DFT results

According to hybrid DFT (HSE06), a (111) film of calcium fluoride (ca. 9 Å thick, outermost fluorine exchanged for bromine) has a calculated Eg (direct) of 5.432 eV.

According to MACE-MPA-0 (machine-learned potential), a neutral vacant O site (10-fold site) in HZO (No. 115) (+2.4% biaxial (001) strain, 48-atom supercell, elemental reference states) has a formation energy E_f of 4.41 eV.

In the lab, bulk Fe (Im-3m) shows a band gap of 0 eV (a metal, no gap). According to DFT (r2SCAN), the (111) surface of Fe (Fm-3m) (15.7 Å film) (remark: doubtful) has a calculated bandgap of 0.00 eV.

According to DFT (PBE), the (100) surface of ZrOSe (No. 129) (t_film = 3.6 Å) has an IP of 5.63 eV.

According to DFT (PBEsol), the (112̄0) surface of NbMoN₂ (No. 187) (t_film = 7.3 Å) has an average distance from each atom to its closest neighbor of 2.077 Å, a geometric slab thickness excluding atomic radii of 5.833 Å and a shortest interatomic distance d_min of 2.013 Å.

According to DFT (PBEsol), the (110) surface of NbFeCoSi (No. 216) (t_film = 4.1 Å) has a magnetic moment of 0.00 μ_B/atom.

According to MACE-MPA-0 (machine-learned potential), the (001) surface of HfGe2 (Cmcm) (3.8 Å film) has a γ_surf of 1.18 J/m².

At the DFT (PBE) level, Pd on the Cu site (next to 4 Cu and 8 Ni) in Ni₄MnCu₃ (No. 139) (Pd doping level: 8.33%) (remark: doubtful) shows a N(E) within ~0.4 eV of EF of 0.912 states/eV per atom and a spin polarisation in the vicinity of the Fermi level of -22.28 %.

At the PBE0@PBE level, the (100) surface of BAl2P2As (Imm2) (9.2 Å film) shows an IP of 6.31 eV.

As measured, NiSi2 (Fm-3m) has a work function of 5.03 eV. According to DFT (PBEsol), the (111) surface of nickel disilicide (No. 225) (t_film = 18.7 Å) has an electron work function of 4.60 eV.

At the DFT (PBEsol) level, the (100) surface of AgAl₄ (No. 12) (t_film = 4.1 Å) shows an electron work function of 4.06 eV.

According to DFT (PBEsol), the (100) surface of TiNbGe2Si2 (C2) (4.3 Å film) has an electron work function of 4.41 eV.

At the DFT (PBE) level, B20 NiSi (P213) shows a N(E) within ~0.4 eV of EF of 0.355 states/eV per atom.

According to DFT (PBE), FeCoAl₂ (No. 225) (remark: doubtful) has a N(E) within ~0.4 eV of EF of 0.718 states/eV per atom.

At the DFT (PBE) level, a neutral vacant Al site (site 2 of 2) in MgAl₃B₈ (No. 191) (pure-element reservoirs, 48-atom supercell) (remark: doubtful) shows a formation energy E_f of 0.07 eV.

At the PET-OMat-S (machine-learned potential) level, the (110) surface of tetrataenite (NiFe) (t_film = 10.5 Å) shows a γ_surf of 2.49 J/m².

According to PET-MAD-S 1.6 (machine-learned potential), Na₂LiSc₃N₃Cl₃ (No. 8) has a formation energy per atom of -1.82 eV/atom.

At the DFT (r2SCAN) level, CuPt-type Ga₂AsSb (remark: doubtful) shows a N(E) within ~0.2 eV of EF of 0.011 states/eV per atom.

According to DFT (r2SCAN), the (001) surface of HfTiSi₄ (No. 12) (t_film = 6.4 Å) has a N(E) within ~0.2 eV of EF of 0.343 states/eV per atom.

According to DFT (PBEsol), neutral antisite Hf on the Nb sublattice (site 1 of 3) in HfZr₂Nb₃N₆ (No. 6) (supercell size: 24 atoms) has a N(E) within ~0.4 eV of EF of 0.320 states/eV per atom.

At the DFT (PBEsol) level, the (010) surface of CoTe2 (Pnnm) (15.5 Å film) shows a γ_surf of 0.47 J/m².

According to DFT-LDA, a neutral N vacancy (next to 2 Hf and 3 Mo) in HfMoN2 (P-6m2) (32-atom cell, from the pure elements) (remark: doubtful: it includes the strain energy of another functional's geometry) has a formation energy E_f of 2.44 eV.

At the RPBE level, Z phase (NbCrN) shows a N(E) within ~0.2 eV of EF of 0.393 states/eV per atom.

When Au (fcc, Fm-3m) is measured, the mean surface energy is 1.4 J/m² (solid surface tension). At the DFT-LDA level, the (100) surface of gold (No. 139) (t_film = 8.5 Å) shows a γ_surf of 1.54 J/m².

According to DFT (r2SCAN), Cd on the In site in indium(I) iodide (No. 15) (1/14 substitution) has a unit-cell edge length a of 4.941 Å, a lattice constant b of 12.83 Å, a c lattice constant of 4.668 Å, an average distance from the impurity site to the 7 nearest atoms of 3.295 Å and a relative change in volume per atom of -2.433 %.

At the AM05 level, Ir₃Te₂Se₄ (No. 8) shows a N(E) within ~0.4 eV of EF of 0.247 states/eV per atom.

According to DFT (PBEsol), SnSi₂Ge₃N₈ (No. 6) has a direction-averaged hole mass mh (harmonic mean) of 1.422 m₀ and an E_mix (ref. SnGe₅N₈ and SnSi₅N₈, both Pm) of -2.726 meV per atom.

At the DFT (PBEsol) level, the (10-10) surface of hcp Al (P63/mmc) (9.8 Å film) shows an average distance from each atom to its closest neighbor of 2.806 Å, a geometric slab thickness excluding atomic radii of 8.015 Å and a shortest interatomic distance d_min of 2.799 Å.

According to DFT (r2SCAN), a neutral vacant Cu site in a sheet of CuCdAsBr (supercell size: 36 atoms) (remark: doubtful) has an electron work function of 5.26 eV.

According to PET-OMAD-S (machine-learned potential), Bi on the Si site (next to 3 Ge, 2 Si and 5 W) in W₃GeSi₅ (No. 42) (1/15 substitution) has a ΔE_sub of 4.07 eV.

According to BLYP, the (112̄0) surface of GeSiCSn (No. 160) (t_film = 7.5 Å) (remark: doubtful: it includes the strain energy of another functional's geometry) has a γ_surf of 0.88 J/m².

At the DFT (PBEsol) level, Mo on the W site in tungsten(VI) oxide (No. 129) (-1% biaxial strain in the (001) plane, 1/8 doping) shows a unit-cell edge length a of 5.284 Å, a c lattice constant of 3.963 Å, an average distance from the impurity site to the 5 nearest atoms of 1.850 Å and a relative change in volume per atom of 0.151 %.